Simulation summary

## orthorhombic Cr₃Rh₁₃ (Amm2, #38), at 4 GPa
DFT (PBEsol) results
volume: 13.0 Å³/atom

## rhombohedral Br₆CoSn (R3̄, #148)
MN15 results
largest spin moment on one atom: 2.579 μB

## Fe4Co4SiGe3 (Pm)
PET-OMat-S (machine-learned potential) results
volume: 11.7 Å³/atom

## rhombohedral Ag₃FS₃Te (R3m, #160)
DFT (PBEsol) results
remark: doubtful
computed smallest direct gap: 0.930 eV

## tetragonal N₂SrZr (I4̄2d, #122), at 6 GPa
optB88-vdW results
computed smallest direct gap: 2.691 eV

## cubic C₂N₄Si (Pn3̄m, #224), +1.2% biaxial strain in the (111) plane
evGW@r2SCAN results
median energy of the optical transitions: 10.49 eV

## cubic CuPdPtRu (F4̄3m, #216), on the lattice of FePtPdCu
DFT (PBEsol) results
net magnetic moment: 0.39 μB/atom

## orthorhombic trizinc dinitride (Fmmm, #69)
DFT-LDA results
remark: doubtful: it includes the strain energy of another functional's geometry
formation energy: 0.11 eV/atom
measured: Zn3N2 (cubic D5_3 type, Ia-3): formation enthalpy = -22.2 kJ/mol (298 K)

## Sc2Se2S (R3m)
sX-LDA results
mean electron effective mass: 0.61 m_e

## rhombohedral CdO₃Pb (R3̄, #148)
HSE06 hybrid DFT results
formation energy: -0.95 eV/atom

## orthorhombic AuCuNiSn (Ama2, #40)
r2SCAN meta-GGA results
computed band gap: 0.00 eV

## trigonal cobalt trichloride (P3̄1m, #162)
AK13 results
onset of strong absorption (10 per μm): 1.969 eV
reflectance at 589 nm: 23.69 %
refractive index at 589 nm: 2.733
extinction coefficient at 589 nm: 0.624
refractive index at 193 nm: 0.072
extinction coefficient at 193 nm: 0.435

## cubic elemental iron (Fm3̄m, #225)
DFT (PBEsol) results
elastic constant C44: 261.6 GPa
longitudinal speed of sound in a polycrystal: 7.655 km/s
transverse speed of sound in a polycrystal: 4.487 km/s
elastic Debye temperature: 689.7 K
measured: Fe (Im-3m): longitudinal speed of sound = 5950 m/s (298 K, electrolytic iron), transverse speed of sound = 3200 m/s; Fe (phase not stated): Debye temperature = 470 K (low-temperature limit, approximate)

## orthorhombic trifluorochlorosilane (Cmc2₁, #36), at 3 GPa
r2SCAN+D3(BJ) results
volume: 14.9 Å³/atom

## trigonal Cd₃MgSSe₃ (P3m1, #156)
HSE06 hybrid DFT results
computed smallest direct gap: 1.996 eV

## MnFe2Al4 (R-3m), at 20 GPa
PBEsol+DMFT results
largest lasting moment of a d shell in the paramagnet: 2.715 μB
largest instantaneous moment of a d shell: 3.020 μB

## cubic GePd₇ (Fm3̄m, #225)
r2SCAN meta-GGA results
bulk modulus: 184 GPa

## Sc2Rh4Ag2B (I4/mmm)
r2SCAN+SOC results
volume: 14.8 Å³/atom

## rhombohedral C₂N₃Ti₄V (R3m, #160)
r2SCAN meta-GGA results
density of states within about 0.2 eV of the Fermi level: 0.334 states/eV per atom

## low quartz (silicon dioxide)
rev-vdW-DF2 results
volume: 12.4 Å³/atom
measured: volume = 12.56 Å³/atom (298 K, diffraction)

## tetragonal AsCa₂NiO₆ (I4/m, #87)
PBE+U results
largest spin moment on one atom: 1.730 μB

## C2Cl16Si6 (P-1), at 1.5 GPa
r2SCAN+D3(BJ)-ATM results
volume: 22.4 Å³/atom

## famatinite-type In₀.₇₅Ga₀.₂₅As
PET-OMat-S+D3(BJ) (machine-learned potential) results
bulk modulus: 55 GPa

## tetragonal CrNi₆Sn (P4/mmm, #123), +2% uniaxial strain along [001]
DFT (PBEsol) results
density of states within about 0.2 eV of the Fermi level: 0.911 states/eV per atom
spin polarisation near the Fermi level: 61.26 %
largest spin moment on one atom: 1.698 μB
magnetocrystalline anisotropy (positive for an easy axis): 0.011 meV/atom
magnetocrystalline anisotropy per volume (positive for an easy axis): 0.155 MJ/m³
orbital moment of the most magnetic element: 0.005 μB